triclinic FeHg8Te12Zn3 (space group P1); r²SCANh; formation enthalpy: -0.33 eV/atom
cubic BiRhSe (space group P213); r²SCAN+rVV10; formation enthalpy: -0.50 eV/atom
triclinic FeN32Ta16Zn7 (space group P1); r2SCAN (remark: the magnetic order is undecided); maximum local magnetic moment: 3.45 μB; magnetic polarization J: 0.07 T; energy advantage of parallel spin alignment over the best alternative arrangement: -1 meV per magnetic atom
hexagonal Ga3IrTi2 (10-10) surface (space group P63/mmc); r2SCAN (remark: on (10−10), with the saddle 0.28 eV below the gas); dissociative adsorption barrier of gas-phase H2 (r2SCAN): 0 eV
trigonal Ag3BiSe3 (space group P-31m); r²SCAN+rVV10; compression modulus: 53 GPa
monoclinic AlNbO4, silicon incorporated on the aluminum sublattice; the study of a defect (r²SCAN, against HSE06's band edges, with one trapped carrier's self-interaction removed); energy of formation of the defect with the Fermi energy at the gap centre, in the growth limit that favours it: -0.53 eV
tetragonal ordered AgIn0.5Ga0.5Te2 (space group I-4); r²SCANh; calculated smallest direct gap: 1.19 eV; calculated band gap including spin-orbit coupling: 0.99 eV; calculated density: 5.87 g/cm3; energy relative to competing phases: 2 meV atom⁻¹; vs lab value: AgIn0.5Ga0.5Te2 (alloy, I-42d): band gap 1.16 eV (film, 295 K, optical absorption edge), band gap 1.14 eV (film, optical absorption)
HoPd2In7 (space group I4/mmm); r2SCAN (remark: 4f moments left out); net spin moment: 0.00 Bohr magnetons per atom